Calculated properties

When Be3Zn5S8 (P3m1) is calculated with PET-OMat-S (machine-learned potential) (remark: without LO-TO splitting), the highest Γ-point phonon frequency is 601 cm^-1.

We ran r²SCAN+D3(BJ) on Cd1 I6 Pb2 (P-31m) (remark: without LO-TO splitting) and found that its highest Γ-point phonon frequency is 120 cm^-1.

We ran r2SCAN meta-GGA on Al2 As1 Ga2 Sb3 (R3m) (in the unit cell of Ga2Al2PSb3) (remark: without LO-TO splitting) and found that its highest Γ-point phonon frequency is 368 cm^-1.

When Cu4 Nb1 Ru1 (F-43m) is calculated with GGA-PBEsol (remark: without LO-TO splitting), the highest Γ-point phonon frequency is 401 cm^-1.

When Sc2NS (P63/mmc) is calculated with PET-OMat-S (machine-learned potential) (remark: without LO-TO splitting), the highest Γ-point phonon frequency is 428 cm^-1.

We ran MACE-MPA-0+D3(BJ) (machine-learned potential) on CsKTe (F-43m) (remark: without LO-TO splitting) and found that its highest Γ-point phonon frequency is 81 cm^-1.

When Au1 Pd1 Si2 Sr1 (I-4m2) (under uniaxial strain of +2.4% in the [110] direction) is calculated with r2SCAN meta-GGA (remark: without LO-TO splitting), the highest Γ-point phonon frequency is 342 cm^-1.

When Al1 As1 In3 Sb3 (R3m) is calculated with MACE-MPA-0 (machine-learned potential) (remark: without LO-TO splitting), the highest Γ-point phonon frequency is 291 cm^-1.

We ran PET-OMat-S (machine-learned potential) on Cu1 Pt2 Zn1 (Cmmm) (remark: without LO-TO splitting) and found that its highest Γ-point phonon frequency is 219 cm^-1.

We ran GGA-PBEsol on Bi1 F6 Ga1 (R-3) (+1% equibiaxial strain in (11-20)) (remark: without LO-TO splitting) and found that its highest Γ-point phonon frequency is 573 cm^-1.

We ran r2SCAN meta-GGA on Ba2 Ge1 O6 Si1 (P21) (remark: without LO-TO splitting) and found that its highest Γ-point phonon frequency is 1001 cm^-1.

We ran GGA-PBEsol on Pd1 Si1 Ti1 (P-62m) (remark: without LO-TO splitting) and found that its highest Γ-point phonon frequency is 376 cm^-1.

When BaNi3 (R-3m) (+1% uniaxial strain along [0001]) is calculated with r2SCAN meta-GGA (remark: without LO-TO splitting), the highest Γ-point phonon frequency is 265 cm^-1.

We ran GGA-PBEsol on post-perovskite MgGeO3 (-1% equibiaxial strain in (100)) (remark: without LO-TO splitting) and found that its highest Γ-point phonon frequency is 750 cm^-1. Experiment gives unstrained MgGeO3 (R-3) a highest zone-centre phonon of 722 cm⁻¹ (powder, Raman and infrared spectroscopy).

We ran GGA-PBEsol on Mn3 N1 (P-6m2) (remark: without LO-TO splitting) and found that its highest Γ-point phonon frequency is 604 cm^-1.

When D022 VNi3 (I4/mmm) is calculated with CHGNet 0.3.0 (machine-learned potential) (remark: without LO-TO splitting), the highest Γ-point phonon frequency is 187 cm^-1.